When CsRbTeF6 (P3) (+0.5% biaxial strain in the (0001) plane) is calculated with DFT (r2SCAN), the unit-cell parameter a is 6.690 Å, the cell parameter along the c axis is 4.382 Å, the crystal density is 4.497 g/cm³, the average nearest-neighbour interatomic distance is 2.247 Å, the minimum first-shell distance around Te is 1.973 Å and the distance from tellurium to the furthest atom in its first coordination sphere is 2.161 Å.
We ran SOGGA on RhPdCuAl (F-43m) (at 3 GPa) and found that its lowest zone-center optical phonon frequency (negative if imaginary) is 188.5 1/cm.
We ran DFT (r2SCAN) on In4GaAs4Sb (I-4m2) (-0.75% biaxial strain in the (001) plane) and found that its volume per atom is 28 Å³/atom.
When fluorite-type CuAl2 (Fm-3m) is calculated with DFT (PBEsol), the average DOS within approximately ±0.4 eV of the Fermi level is 0.291 states/eV per atom and the highest Gamma-point phonon wavenumber of the calculated cell is 327.0 1/cm.
When Sb$_2$Se$_2$Te (No. 160) (-2.4% [1-100] uniaxial strain) is calculated with rVV10 (remark: without LO-TO splitting), the maximum zone-center phonon frequency (no LO-TO splitting) is 181 1/cm.
We ran DFT (r2SCAN) on CdAsP (I212121) and found that its average distance from P to its 4 nearest neighbors is 2.475 Å.
We ran DFT (PBEsol) on ordered CdS$_{0.5}$Se$_{0.5}$ (No. 115) (biaxially strained by +4.5% in the (110) plane) and found that its E$_{strain}$ is 13.69 meV per atom and its average in-plane stress (tensile positive) is 1.805 GPa.
We ran DFT (PBEsol) on CsAsO3 (Pmmn) and found that its volume per atom is 19 Å³/atom.
We ran hybrid DFT (HSE06) on Na$_2$KAs (No. 59) and found that its crystal density is 2.216 g/cm³, its average nearest-neighbour interatomic distance is 3.134 Å, its unit-cell parameter a is 5.055 Å, its b lattice parameter is 6.580 Å, its cell parameter along the c axis is 7.210 Å and its average distance from As to its 6 nearest neighbors is 3.021 Å.
When InHg$_2$AgTe$_3$Se (No. 8) is calculated with DFT-LDA (remark: doubtful: it includes the strain energy of another functional's geometry), the formation energy is -0.2 eV/atom.
When MgZnGeSe4 (I-4) is calculated with hybrid DFT (HSE06), the theoretical direct gap E$_g$,dir is 2.886 eV.
When CuIrZr (No. 63) (at 20 GPa) is calculated with DFT (PBEsol), the volume per atom is 15 Å³/atom.
When YHTeSe (No. 6) is calculated with rVV10, the electron effective mass m* is 0.69 m_0.
When SnGe8Pb3 (Pmm2) is calculated with DFT (PBEsol), the unit-cell parameter a is 4.204 Å, the b lattice parameter is 4.298 Å, the cell parameter along the c axis is 18.61 Å, the crystal density is 6.524 g/cm³, the average nearest-neighbour interatomic distance is 2.579 Å and the minimum first-shell distance around Ge is 2.506 Å.
We ran MACE-MPA-0 (machine-learned potential) on SnBa$_2$SbO$_6$ (No. 225) and found that its lowest zone-center optical phonon frequency (negative if imaginary) is -26.79 1/cm.
We ran DFT (r2SCAN) on 8H-silicon carbide (No. 186) (biaxially strained by +0.5% in the (0001) plane) and found that its unit-cell parameter a is 3.094 Å, its cell parameter along the c axis is 20.11 Å, its crystal density is 3.195 g/cm³, its average nearest-neighbour interatomic distance is 1.889 Å, its minimum first-shell distance around Si is 1.888 Å and its distance from silicon to the furthest atom in its first coordination sphere is 1.894 Å. In the lab, unstrained SiC (8H1 (ccch stacking), P63mc) shows a = 3.079, c = 20.147 Å. In the lab, unstrained SiC (hexagonal, P63mc) shows a density of 3.21 g/cm³ (293 K).
We ran MACE-MPA-0 (machine-learned potential) on Sc$_4$YLa$_3$S$_{12}$ (No. 6) and found that its bulk modulus B is 73 GPa.
We ran PET-OMAD-S (machine-learned potential) on Al$_2$LaScSi$_2$ (No. 164) and found that its lowest zone-center optical phonon frequency (negative if imaginary) is 102.0 1/cm.
When ScLu$_3$B$_8$ (No. 191) (biaxially strained by +2% in the (11-20) plane) is calculated with DFT (PBEsol), the theoretical VBM–CBM gap is 0.0 eV.
We ran DFT (PBEsol) on Mn2CoAl (F-43m) (-1% uniaxial strain along [001]) (remark: doubtful) and found that its volume per atom is 11 Å³/atom.
When CdScRbBr$_6$ (No. 149) is calculated with MACE-MPA-0 (machine-learned potential), the Voigt–Reuss–Hill shear modulus is 4.29 GPa, the Hill-averaged Young's modulus is 11.26 GPa, the C$_{11}$ is 24.45 GPa, the C$_{12}$ is 10.92 GPa, the C$_{13}$ is 5.91 GPa and the C$_{33}$ is 9.13 GPa.
We ran Hartree-Fock on CuC$_2$N$_2$S$_2$ (No. 2) and found that its theoretical VBM–CBM gap is 11.5 eV. Measurements on it find a band gap of 1.3 eV (triclinic chain structure, powder, diffuse reflectance).
When La$_3$Te$_2$S (No. 164) (at 2 GPa) is calculated with r²SCAN+SOC, the theoretical VBM–CBM gap is 0.0 eV.
When ScAs$_3$Se$_6$ (No. 160) is calculated with r²SCAN+D3(BJ), the unit-cell parameter a is 3.785 Å, the cell parameter along the c axis is 55.90 Å, the crystal density is 5.339 g/cm³ and the average nearest-neighbour interatomic distance is 2.643 Å.
When zirconium diselenide (No. 62) is calculated with DFT (r2SCAN), the lowest zone-center optical phonon frequency (negative if imaginary) is 39.75 1/cm.
We ran HISS+SOC on HfZr3CN3 (P3m1) and found that its theoretical VBM–CBM gap is 0.0 eV.
When ordered PdAl$_{1.75}$In$_{0.25}$ (No. 215) is calculated with DFT (r2SCAN), the volume per atom is 18 Å³/atom.
We ran optB86b-vdW on CuRh$_2$Nb (No. 225) and found that its average DOS within approximately ±0.2 eV of the Fermi level is 0.295 states/eV per atom and its average v$_F$ is 4.397 10⁵ m/s.
When ordered Sn$_{0.6}$Si$_{0.2}$Ge$_{0.2}$ (No. 160) is calculated with r²SCAN+D3(BJ)-ATM, the mixing energy relative to Sn$_3$Ge$_2$ and Sn$_3$Si$_2$ in the R3m structure is 2.628 meV per atom.
When InAl$_3$Zn$_2$O$_8$ (No. 166) is calculated with DFT (PBEsol), the formation energy is -2.4 eV/atom.
When Cs$_2$RbAs (No. 225) is calculated with AM05 (remark: doubtful), the average high-frequency dielectric constant is 7.877 and the n$_{avg}$ (long-wavelength limit, mean over directions) is 2.807.
We ran DFT (r2SCAN) on GeSiCSn (P3m1) (at 15 GPa) and found that its volume per atom is 16 Å³/atom.